{"formula": "GaIn3P4", "sg": "R3m", "xc": "DFT-PBEsol", "V/N [A^3/atom]": 24.1}
{"formula": "Sb3B5N8", "sg": "P3m1", "xc": "PBE+D3(BJ)", "V/N [A^3/atom]": 11.8}
{"formula": "Pt3NiGe2Si2", "sg": "Pm", "case": "+3.6% uniaxial strain along [010]", "xc": "SevenNet-0 (machine-learned potential)", "V/N [A^3/atom]": 15.4}
{"formula": "GaSc4N5", "sg": "C2/m", "xc": "DFT-PBEsol", "V/N [A^3/atom]": 10.8}
{"formula": "cubic aluminum phosphide", "xc": "GFN1-xTB (tight binding)", "V/N [A^3/atom]": 21.5}
{"formula": "ZrTi3O8", "sg": "C222", "case": "+1.5% uniaxial strain along [010]", "xc": "r²SCAN+rVV10", "V/N [A^3/atom]": 12.1}
{"formula": "MnPS3", "sg": "C2/m", "case": "+1% biaxial strain in the (001) plane", "xc": "DFT (LDA)", "V/N [A^3/atom]": 18.8}
{"formula": "B2 TiRu", "xc": "RPBE", "V/N [A^3/atom]": 14.9, "observed": "volume 14.42 Å³/atom (diffraction)"}
{"formula": "alpha-gallium", "case": "-0.5% isotropic strain within the (100) plane", "xc": "DFT-PBE", "remark": "doubtful: the k-mesh, or the interpolation on it, may be too coarse", "V/N [A^3/atom]": 20.3, "observed": "unstrained Ga (Cmce): volume 19.47 Å³/atom (diffraction)"}
{"formula": "Ca2CuO2Cl2 (calcium copper oxychloride)", "sg": "I4/mmm", "case": "+2.4% isotropic strain within the (001) plane", "xc": "PET-OMAD-S (machine-learned potential)", "V/N [A^3/atom]": 15.9, "observed": "unstrained Ca2CuO2Cl2 (I4/mmm): volume 15.99 Å³/atom (diffraction)"}
{"formula": "ZrTaNb2N4", "sg": "R-3m", "case": "at 4 GPa", "xc": "DFT-PBEsol", "V/N [A^3/atom]": 10.7}
{"formula": "ZrSb2 (zirconium diantimonide)", "sg": "Fddd", "case": "-0.75% isotropic strain within the (100) plane", "xc": "DFT-PBE", "V/N [A^3/atom]": 23.3, "observed": "unstrained ZrSb2 (Pnnm): volume 24.13 Å³/atom (diffraction)"}